Computed values

We ran WC on L12 AuCu3 and found that its E_f is -0.02 eV atom⁻¹. In the lab, AuCu3 (Pm-3m) shows a formation enthalpy of -0.074 eV/atom (320 K). When Zr2MnPt9 (#123) is calculated with PBEsol, the E_f is -0.82 eV atom⁻¹. When PtNi8 (#139) (ferromagnetically ordered) is calculated with N12, the E_f is -0.03 eV atom⁻¹. We ran r2SCAN on FePbTeO6 (#162) and found that its E_f is -1.17 eV atom⁻¹. We ran PBEsol on hexagonal Pd2Ge (P-62m) and found that its E_f is -0.58 eV atom⁻¹. We ran r2SCAN on Mn2CoGe (#216) and found that its E_f is -0.09 eV atom⁻¹. When Y2MoCo2 (#71) is calculated with vdW-DF-cx (remark: doubtful: it includes the strain energy of another functional's geometry), the E_f is -0.14 eV atom⁻¹. When VMn3 (Pm-3m) is calculated with PBEsol, the E_f is 0.04 eV atom⁻¹.